Crystal & Space group & System & measured & Theory & Result \\
\hline
tetragonal PdPt & P4/mmm, no. 123 & on the lattice of PdNi & - & PBEsol & frequency of the lowest Γ-point optical mode (negative values denote imaginary frequencies) 225.1 cm⁻¹ \\
tetragonal ordered In$_{0.5}$Sc$_{0.5}$N & P$\bar{4}$m2, no. 115 & +1% biaxial strain in the (001) plane & - & GW (G0W0@PBE) & calculated minimum direct band gap 2.715 eV \\
Li8TiO6 & R-3 & - & - & PBE & static ε$_r$ 18.0 \\
HfSSe & - & sheet & - & PBE & calculated minimum direct band gap 0.762 eV \\
cubic NaBi$_2$ & Fd$\bar{3}$m, no. 227 & - & - & PET-OMAD-S (machine-learned potential) & polycrystalline longitudinal elastic wave velocity v$_l$ 2.467 km/s; transverse acoustic velocity v$_T$ in polycrystalline form 1.050 km/s; Debye temperature Θ$_D$ from the average sound velocity 110.0 K \\
orthorhombic Zr$_2$PdPtGeSi & Pmm2, no. 25 & - & - & PBE & mean atomic volume 19.4 A^3/atom \\
4H-carborundum & P6$_3$mc, no. 186 & - & SiC (R3m): volume = 10.36 Å³/atom (diffraction) & CHGNet 0.3.0 (machine-learned potential) & mean atomic volume 10.5 A^3/atom \\
Re3C & Cmcm & on the lattice of Re3B & - & SCAN & calculated band-gap energy 0.00 eV \\
NiSnO$_2$Cl$_2$ & - & 2D slab, +0.75% uniaxial strain along a shortest lattice vector & - & LDA & lattice parameter a 3.359 Å; cell length b 3.961 Å; mean NN distance 2.150 Å; z$_{max}$ − z$_{min}$ of the atomic positions 5.130 Å; minimum distance from O to its nearest neighbors 2.009 Å; distance from O to its farthest first-shell neighbor 2.209 Å \\
GeSiN2O & Cc & -3% biaxial strain in the (010) plane & - & PBEsol & calculated minimum direct band gap 4.263 eV \\
trigonal ordered AlSe$_{0.75}$S$_{0.25}$ & P3m1, no. 156 & +3% biaxial strain in the (0001) plane & - & PBE+D3(BJ) & electron band mass 0.67 m₀ \\
orthorhombic ordered Na$_{0.5}$Li$_{0.5}$C & Imm2, no. 44 & +3% biaxial strain in the (010) plane & - & PBE & frequency of the lowest Γ-point optical mode (negative values denote imaginary frequencies) 170.3 cm⁻¹ \\
zinc blende aluminum monophosphide & F$\bar{4}$3m, no. 216 & +0.8% uniaxial strain along [110] & unstrained AlP (F-43m): smallest direct gap = 3.62 eV & PBEsol & calculated minimum direct band gap 3.073 eV \\
hexagonal Hf$_2$P & P$\bar{6}$2m, no. 189 & - & - & r²SCAN & N(E) within ~0.2 eV of E$_F$ 0.594 states/eV per atom \\
orthorhombic ordered Ge$_{0.25}$Si$_{0.75}$O$_2$ & Immm, no. 71 & - & - & PBE & calculated minimum direct band gap 3.861 eV \\
L12 Fe$_3$Ni & - & - & - & PBEsol & bulk elastic modulus 181 GPa \\
CoCrCl$_6$ & - & 2D slab, +4% uniaxial strain along a shortest lattice vector, other dimensions held & - & LDA & magnetization M 0.38 μ_B/atom \\
tetragonal barium metatitanate & - & - & smallest direct gap = 3.05 eV (tetragonal, single crystal, 298 K, from k^2 extrapolation, optical absorption edge) & HSE06 & calculated minimum direct band gap 3.601 eV \\
trigonal ordered Cd$_{0.5}$Zn$_{0.5}$O & P3m1, no. 156 & - & - & RPBE+U & calculated minimum direct band gap 0.170 eV \\
Ni & Fm-3m & - & saturation moment per atom = 0.6 μB (bulk value) & r²SCAN & magnetization M 0.72 μ_B/atom \\
orthorhombic VOsC$_2$ & Pnma, no. 62 & - & - & PBE & lattice parameter a 6.016 Å; cell length b 4.247 Å; lattice constant c 6.363 Å \\
orthorhombic WGeO$_4$ & Pnna, no. 52 & - & - & r²SCAN & lattice parameter a 5.547 Å; cell length b 11.42 Å; lattice constant c 4.987 Å; calculated density 6.740 g/cm3; mean NN distance 1.866 Å; closest interatomic contact involving tungsten 1.808 Å \\
ilmenite-type LiAsO3 & R-3 & +0.8% biaxial strain in the (0001) plane & - & PET-OMAD-S (machine-learned potential) & strain-induced change in total energy 1.473 meV/atom; average in-plane stress (tensile positive) 3.012 GPa \\
orthorhombic Al$_2$InN$_3$ & Cmc2$_1$, no. 36 & - & - & PBE & frequency of the lowest Γ-point optical mode (negative values denote imaginary frequencies) 126.0 cm⁻¹ \\